SnSi2O6 [C222, orthorhombic] (external pressure of 2.5 GPa) was studied in r2SCAN meta-GGA, where its calculated band gap equals 4.1 eV.
Within HSE06@PBE, ZrCl4 [P2/c, monoclinic] is found to have a calculated band gap of 5.2 eV.
InScPI [P-6m2, hexagonal] (at the lattice parameters of InScAsI) was studied in rev-vdW-DF2, where its calculated band gap equals 0.0 eV.
Within HSE06@PBE, SrCd3F8 [Pm-3m, cubic] is found to have a calculated band gap of 5.6 eV.
CrTiNbN3 [P3m1] was studied in r2SCAN meta-GGA (remark: doubtful), where its calculated band gap equals 0.0 eV.
Within r2SCAN meta-GGA, 2H-CuAlO2 [P63/mmc] (-3.6% biaxial strain in the (0001) plane, other dimensions held) is found to have a calculated band gap of 2.4 eV.
In the lab, unstrained NaFe4Sb12 (Im-3) shows a band gap of 0 eV (a metal, no gap). Within DFT (PBE), NaFe4Sb12 [Im-3] (+4.5% biaxial strain in the (001) plane) is found to have a calculated band gap of 0.0 eV.
Within DFT (PBEsol), a two-dimensional crystal of WMoS2Se2 (in-plane strain: +1.6%, biaxial) is found to have a calculated band gap of 1.3 eV.